DFT results

r2SCAN run on monoclinic GdP5 (gadolinium phosphide) (space group P21/m), (001) facet, slab thickness = 5.2 Å (remark: doubtful: the cells may differ in a second way, such as a distortion that only some of them made, so their differences needn't come from the stated change) finished: calculated energy band gap = 0.00 eV
HSE06 run on cubic intermetallic HfPdCuGa (space group F-43m), (110) facet, slab thickness = 6.6 Å finished: calculated energy band gap = 0.00 eV
PBEsol+D3(BJ) run on rhombohedral ordered Mg0.25Hg0.75Te (space group R3m), (11-20) facet, slab thickness = 6.9 Å finished: calculated energy band gap = 1.34 eV
PBEsol run on rhombohedral MgLa2FeSe3S3 (space group R3) finished: calculated energy band gap = 0.00 eV
LDA run on intermetallic ScIrGa2, (110) film, ~8 Å thick, indexed on the ordered crystal's axes finished: calculated energy band gap = 0.00 eV
r2SCAN run on CoSb2-type IrN2 finished: calculated energy band gap = 0.41 eV
HSE06 run on monoclinic Ta4Pt4Si3Ge (space group Pm) finished: calculated energy band gap = 0.00 eV
PBEsol run on intermetallic Ca2Pd2Cu, (100) film, slab thickness of about 7 Å, indexed in the ordered cell, Ca atoms nearest the surface replaced with Mg finished: calculated energy band gap = 0.00 eV
PBEsol run on Sr2PdCuAs2 (space group Amm2) finished: calculated energy band gap = 0.00 eV
PBEsol run on monoclinic LaHS2 (space group P21/m), (100) facet, slab thickness = 15.6 Å finished: calculated energy band gap = 2.60 eV
r2SCAN run on monoclinic Mg3Ir2ZnSi2 (magnesium iridium zinc silicide) (space group Cm) finished: calculated energy band gap = 0.00 eV
PBEsol run on rhombohedral Si4C3Sn (space group R3m), (11-20) facet, slab thickness = 6.6 Å finished: calculated energy band gap = 0.00 eV
PBEsol run on orthorhombic intermetallic Co4NiAl3 (space group Cmmm) finished: calculated energy band gap = 0.00 eV
PBEsol run on rhombohedral ordered ZnS0.75Te0.25 (space group R3m) finished: calculated energy band gap = 0.19 eV
r2SCAN run on orthorhombic K2Na3LiNi2O4 (space group C222) finished: calculated energy band gap = 0.00 eV
HSE06+D3 run on NaCl-type BaO finished: calculated energy band gap = 3.28 eV [measured: band gap 4.0 eV (rocksalt)]
HSE06 run on PdAu2Sn6 (space group C2/m) finished: calculated energy band gap = 0.00 eV
HSE06 run on YHfSb (yttrium hafnium antimonide), (100) film, ~8 Å thick, indexed on the ordered crystal's axes finished: calculated energy band gap = 0.00 eV
OFR2 run on tetragonal intermetallic Ti5AuIn4 (space group P4/mmm), (101) facet, slab thickness = 11.7 Å finished: calculated energy band gap = 0.00 eV
HISS run on monoclinic intermetallic Sr2CaZn9 (space group C2/m) finished: calculated energy band gap = 0.00 eV
PBEsol run on tetragonal intermetallic Ag9Cu (space group P4/m), (110) facet, slab thickness = 9.0 Å finished: calculated energy band gap = 0.00 eV
r²SCAN+SOC run on trigonal intermetallic Zr2CuZn6 (space group P-3m1), (0001) facet, slab thickness = 11.0 Å finished: calculated energy band gap = 0.00 eV
PBEsol run on tetragonal Sc2InAlN4 (scandium indium aluminum nitride) (space group P4mm) (remark: doubtful: the gap is so narrow that the bands may be crossed or inverted) finished: calculated energy band gap = 0.12 eV
HSE06 run on HfTi2C2N (space group I4mm), (110) surface, 6.6 Å film finished: calculated energy band gap = 0.00 eV
HSE06 run on TaPd (space group P4/mmm), (110) surface, 3.9 Å film finished: calculated energy band gap = 0.00 eV
SOGGA run on Ca2Rh (space group I4/mcm) finished: calculated energy band gap = 0.00 eV
PBEsol run on triclinic Fe3Al2Si3 (iron aluminum silicide) (space group P-1) finished: calculated energy band gap = 0.21 eV [measured: band gap 0.18 eV (polycrystal, Arrhenius plot of resistivity)]
r2SCAN run on tetragonal Ti5GeSb2 (space group I4/mcm), (101) facet, slab thickness = 9.2 Å finished: calculated energy band gap = 0.00 eV
LDA run on Ti2GaC MAX phase (space group P63/mmc), (10-10) surface, 5.3 Å film finished: calculated energy band gap = 0.00 eV
HISS run on AlSb (space group Cm), (010) surface, 8.0 Å film finished: calculated energy band gap = 0.00 eV [measured: bulk AlSb (sphalerite, F-43m): band gap 1.6 eV (298 K)]
HSE06 run on Nb2RuCo3 (space group P63/mmc), (10-10) surface, 12.4 Å film finished: calculated energy band gap = 0.00 eV
HISS run on tetragonal intermetallic Ag8Al (space group I4/mmm), (001) facet, slab thickness = 8.1 Å finished: calculated energy band gap = 0.00 eV